Calculations on LaBr2I [R-3m] with HSE06+D3(BJ) yield a volume of 31.9 Å³/atom. Calculations on CuAu-ordered InCuTe2 with HSE06 hybrid DFT yield a calculated band gap of 0.83 eV. As measured, InCuTe2 (I-42d) has a band gap of 0.95 eV. With DFT (PBEsol), we obtain for SrAu2Ga [R-3m] a resistivity times mean free path, ρλ (in the basal plane) of 8.801 10⁻¹⁶ Ω m², a Poisson's ratio (Hill average) of 0.326, a longitudinal speed of sound in a polycrystal of 3.087 km/s, a transverse speed of sound in a polycrystal of 1.568 km/s and an elastic Debye temperature of 183.7 K. With r2SCAN meta-GGA, we obtain for Na2Cu2ZrTe4 [C2/m] a mean distance from the Te site to its first shell of neighbours of 2.910 Å. Calculations on KIrS2 [R3m] (+3% [0001] uniaxial strain) with PBEsol+SOC yield an energy relative to the unstrained cell of 4.414 meV/atom and a uniaxial stress, positive in tension of 2.354 GPa. Calculations on Ta6AgPd3 [Amm2] with PET-OMAD-S (machine-learned potential) (remark: without LO-TO splitting) yield a highest zone-center phonon frequency of 189 cm-1. With SevenNet-l3i5 (machine-learned potential), we obtain for La4C3 [I-43d] (remark: without LO-TO splitting) a highest zone-center phonon frequency of 370 cm-1. Calculations on TiAu2 [P4/nmm] with DFT-LDA yield a calculated band gap of 0.00 eV. Calculations on B19 TiPd [Pmma] ((100)-plane biaxial strain: +2.4%) with r2SCAN meta-GGA yield a longest distance from Pd to its first shell of neighbours of 2.964 Å and a strain normal to the (100) plane of -2.278 %. With vdW-DF-cx, we obtain for SrLaAsS [R3m] a formation energy of -1.96 eV/atom. With vdW-DF-C09, we obtain for TiVMo2O6 [R3] ((0001)-plane biaxial strain: +2.4%) (remark: doubtful) a net magnetic moment of 0.11 μB/atom. Calculations on W2TaB2 [P4/mbm] with HSE06 hybrid DFT yield a density of states within about 0.2 eV of the Fermi level of 0.366 states/eV per atom.